[HSE06] Cu2WS4 in P-42m, sheet, 3 layers: electron affinity χ = 4.13 eV
[PBE] ZrPtSi in Pnma: unit-cell edge length a = 6.652 Å, b = 3.924 Å, c-axis lattice parameter = 7.608 Å; vs measured: a = 6.597, b = 3.902, c = 7.54 Å (powder XRD, on the paper's own axes)
[r2SCAN] hexagonal MnFeP: unit-cell edge length a = 6.107 Å, c-axis lattice parameter = 3.208 Å, crystallographic density Dx = 6.816 g/cm³, average nearest-neighbor distance ⟨dNN⟩ = 2.328 Å, P–neighbour distance averaged over the 9 closest atoms = 2.376 Å
[PBE] HfNi2Si2 in I4/mmm, gold atom occupying a nickel lattice site (Au_Ni), substitution level 1/10: D(E) averaged from about 0.4 eV below to about 0.4 eV above EF = 0.485 states/eV per atom
[PBE] ordered PbTe0.25S0.75 in Pm-3m: V/N = 29.9 A^3/atom
[PBEsol] NiCdSn2, thin (10-10)-oriented layer, ca. 7 Å thick, in the ordered crystal's own setting, outermost Sn sites occupied by Ge: WF = 4.34 eV
[PBEsol] ordered Hf0.25Ti0.75O2 in C222: mean high-frequency relative permittivity = 5.989, orientationally averaged refractive index in the long-wavelength limit = 2.447
[LDA] ordered W0.5Mo0.5Se2 in C2/m, neutral molybdenum-on-tungsten antisite (Mo_W), 24-atom cell, chemical potentials of the pure elements (remark: doubtful: it includes the strain energy of another functional's geometry): formation energy = -0.36 eV
[r2SCAN+rVV10] 4H-PbI2, nanosheet, 3L: electron affinity χ = 3.75 eV
[MS2] Rh in Fm-3m: calculated energy gap = 0.00 eV; vs measured: band gap = 0 eV (a metal, no gap)
[PBE] GaAlNP in Pmm2, Sn substituting for Ga, 1 in 8: D(E) averaged from about 0.4 eV below to about 0.4 eV above EF = 0.071 states/eV per atom
[rigid-ion Morse (force field)] ordered Mg0.75Zn0.25GeO3 in C2: V/N = 11.4 A^3/atom
[rev-vdW-DF2] WS2 in P63/mmc, neutral S vacancy, 24-atom cell, S-rich: formation energy = 3.55 eV
[PBE] Zn2As3I in C2/c: enthalpy of formation = -0.25 eV per atom
[PBEsol] hafnon (HfSiO4): unit-cell edge length a = 6.561 Å, c-axis lattice parameter = 5.961 Å; vs measured: a = 6.573 Å (zircon type (hafnon), synthetic)
[LDA] GeBiSbTe4 in R3m, neutral tellurium-on-germanium antisite (Te_Ge), 28-atom cell, chemical potentials of the pure elements: formation energy = 0.93 eV
[r2SCAN] Mg2Zr3O8 in P6_3mc, neutral magnesium-on-zirconium antisite (Mg_Zr), 26-site supercell: net spin magnetization integrated over the cell = 2 μ_B, largest single-site spin moment (m_max) = 0.674 μ_B
[PET-OMat-S (machine-learned potential)] Bi4S3Se3 in Pm, sheet, 1 layer (remark: doubtful: it includes the strain energy of another functional's geometry): enthalpy of formation = -0.32 eV per atom
[revTPSS] H4MnO2Cl2 in C2/m, bromine atom occupying a chlorine lattice site (Br_Cl), substitution level 1/8 (remark: not the ground state): net spin magnetization integrated over the cell = 20 μ_B, largest single-site spin moment (m_max) = 4.465 μ_B
[PET-OMAD-S (machine-learned potential)] SnSi2Ge3C6 in Cm: longitudinal sound velocity vl (polycrystalline) = 8.119 km s⁻¹, transverse wave speed cT in a polycrystalline solid = 4.955 km s⁻¹, ΘD (elastic) = 711.7 K
[PBE] ordered Ta0.4Nb0.6N in Amm2, carbon atom occupying a nitrogen lattice site (C_N) (site 1 of 3), with 20% carbon: unit-cell edge length a = 2.879 Å, b = 14.88 Å, c-axis lattice parameter = 5.157 Å, average distance from the dopant site to its 6 nearest neighbors = 2.240 Å, per-atom volume change ΔV/V0 = 0.956 %
[LDA] Sn2GeSi in R3m, (11-20) surface, 4.3 Å film, hydrogen-capped: ionization potential = 4.91 eV
[PBE] RbTiPBr2 in P-6m2, (11-20) slab, t_film = 4.2 Å (remark: doubtful: it includes the strain energy of another functional's geometry): surface energy σ = 0.15 J/m^2
[LDA] ordered Sn0.5Ge0.5Se in P2_1/m, nanosheet, 2L: ionization potential = 4.90 eV
[PBEsol] LiAgSe in P2_1: calculated occupied-unoccupied gap = 0.000 eV
[PBEsol] SrCuP in P63/mmc, neutral Cu vacancy, 24-atom cell (remark: doubtful): D(E) averaged from about 0.4 eV below to about 0.4 eV above EF = 0.176 states/eV per atom
[PBE] rock-salt ScN in Fm-3m, (001) surface, 9.0 Å film (remark: doubtful: the gap is so narrow that the bands may be crossed or inverted): calculated energy gap = 0.08 eV; vs measured: bulk ScN (Fm-3m): band gap = 0.9 eV
[LDA] ScIn2AlO6 in Cm: crystallographic density Dx = 5.788 g/cm³, average nearest-neighbor distance ⟨dNN⟩ = 1.962 Å, unit-cell edge length a = 11.48 Å, b = 3.108 Å, c-axis lattice parameter = 6.609 Å, β (conventional cell) = 104.6 °
[r2SCAN] BeZn2SSe2 in P3m1, (11-20) slab, t_film = 7.6 Å: average nearest-neighbor distance ⟨dNN⟩ = 2.242 Å, vertical distance between the film's topmost and bottommost nuclei = 6.454 Å, minimum atomic pair distance r_min = 2.069 Å
[PBE] Al2Ti in Fm-3m, (111) slab, t_film = 17.8 Å: WF = 4.44 eV
[PBEsol] TiVO4 in P-42_1m, neutral vanadium vacancy (Vac_V), 24-site supercell: average outward displacement of the defect's nearest neighbors = 0.142 Å, maximum atomic displacement in the host lattice = 0.286 Å
[PBEsol] bcc Fe in Im-3m: D(E) averaged from about 0.2 eV below to about 0.2 eV above EF = 0.982 states/eV per atom, mean Fermi speed = 3.920 10⁵ m/s, spin polarisation in the vicinity of the Fermi level = 45.81 %, largest single-site spin moment (m_max) = 2.169 μ_B; vs measured: ordered moment = 2.22 μB (bcc, for Fe, polarised neutron diffraction)